First-principles data

Within LDA, half-Heusler HfPtGe (space group F-43m) is found to have an enthalpy of formation of -1.02 eV/atom. Ti5Al2C3 (space group R-3m) was studied in PBEsol, where its electronic DOS in a window of about ±0.2 eV centered on the Fermi energy equals 0.301 states/eV per atom. LiC (space group Immm, orthorhombic) (uniaxial strain ∥ [001]: +3%) was studied in PBE, where its average volume per atom equals 12.1 Å3/atom. When unstrained LiC (Immm) is measured, the volume is 11.99 Å³/atom (diffraction). CdAg (space group Pm-3m) was studied in LDA (remark: without LO-TO splitting), where its highest optical phonon frequency at Γ equals 146 cm-1. Sn$_2$CdMgO$_6$ (space group R3, rhombohedral) (+2% (0001) biaxial strain) was studied in PBEsol, where its m$_e$* equals 0.21 mₑ. NiCoMn$_2$Sb$_2$ (space group R3m, rhombohedral) (at a pressure of 3 GPa) was studied in PBEsol, where its average volume per atom equals 15.7 Å3/atom. Within SevenNet-l3i5 (machine-learned potential), Sn3N4 (space group P31c) is found to have a C$_{44}$ of 39.27 GPa. Within PBEsol, NiMoHf (space group Imma, orthorhombic) (-0.5% (001) biaxial strain) is found to have an electronic DOS in a window of about ±0.2 eV centered on the Fermi energy of 1.064 states/eV per atom, an elastic strain energy of 0.610 meV per atom and a mean in-plane stress (negative in compression) of -1.443 GPa. AlCoTa$_2$ (space group Pmmm, orthorhombic) was studied in PBE, where its electronic DOS in a window of about ±0.2 eV centered on the Fermi energy equals 0.862 states/eV per atom. Within HSE03, TiGeO$_4$ (space group Pnc2, orthorhombic) is found to have a calculated minimum direct band gap of 4.133 eV. Hg3Se2Te (space group P3m1) was studied in PET-OMat-S (machine-learned potential), where its arithmetic mean of the Voigt and Reuss shear moduli equals 13.57 GPa, its modulus of elasticity (Hill average) equals 36.31 GPa, its C$_{11}$ equals 60.52 GPa, its C$_{12}$ equals 27.38 GPa, its C$_{13}$ equals 23.93 GPa and its C$_{33}$ equals 64.92 GPa. Within PBEsol, Dion–Jacobson layered perovskite Nb$_3$Ca$_2$CsO$_{10}$ (space group P4/mmm, tetragonal) is found to have a calculated minimum direct band gap of 2.034 eV. When Nb3Ca2CsO10 (Pna21) is measured, the band gap is 3.65 eV (powder, diffuse reflectance).